| formula | symmetry | case | method | remark | result | experimental value |
|---|---|---|---|---|---|---|
| Al3Co2 | I4/mmm | - | r2SCAN meta-GGA | - | mean atomic volume 12.2 Å^3/atom | - |
| PtGaTaTe5 | P-3 | - | r2SCAN+rVV10 | - | formation enthalpy -0.30 eV per atom | - |
| CoGeY | P4/nmm | double counting: fixed, kelvin: 600 | r2SCAN+DMFT at 600 K with a fixed double counting, paramagnetic | - | DMFT-calculated electronic gap of the paramagnet 0.0 eV | CoGeY (Pnma): band gap = 0 eV (a metal, no gap) |
| Hf2N4V | Pnma | - | r2SCAN+rVV10 | the magnetic order is undecided | largest atom-resolved magnetic moment 0.69 μB; saturation magnetization 0.14 T; magnitude of the spin polarisation of the Fermi-level density of states 73 %; energy of the lowest non-ferromagnetic order relative to the ferromagnetic state 2 meV per magnetic atom | - |